First-principles data

LiAg2NbSe3S [Cm, No. 8] by r²SCAN => electron effective mass 1.24 electron masses
Mg3Cu2Pb [P4/mmm, No. 123] by HSE06 => formation energy -0.07 eV per atom
Ta3B4 [Immm] by HSE06 => volume 10.3 Å³ per atom; vs experiment: volume = 10.30 Å³/atom (diffraction)
CaMnSi2O6 [R-3, No. 148], -3% uniaxial strain along [11-20] by HSE06 (remark: without LO-TO splitting) => highest zone-center phonon 1104 cm⁻¹
Ti6PdPt [Pm-3, No. 200], +0.75% biaxial strain in the (110) plane by HSE06 => density of states within about 0.2 eV of the Fermi level 0.824 states/eV per atom, energy relative to the unstrained cell 1.066 meV/atom, mean in-plane stress, positive in tension 1.385 GPa
h-MgO [P63/mmc, No. 194] by r2SCAN+D4 => volume 10.9 Å³ per atom; vs experiment: MgO (Fm-3m): volume = 9.34 Å³/atom (diffraction)
LaCd2 [Fd-3m] by optB88-vdW => formation energy -0.38 eV per atom
TiTaZrAl5 [P4/mmm, No. 123] by PET-OMat-S (machine-learned potential) => volume 17.0 Å³ per atom
Mg2Si2GeO8 [C2, No. 5] by sX-LDA => computed band gap 6.05 eV
AuRhF4 [Cmmm, No. 65] by HSE06+D3(BJ) => electron effective mass 0.70 electron masses
ordered Mg0.5Cd0.5S [R3m, No. 160], +1.5% biaxial strain in the (0001) plane, other dimensions held by GLLB-SC => computed band gap 3.49 eV
In2Al2SSe3 [Cm, No. 8] by PET-OMat-S+D3(BJ) (machine-learned potential) => volume 25.9 Å³ per atom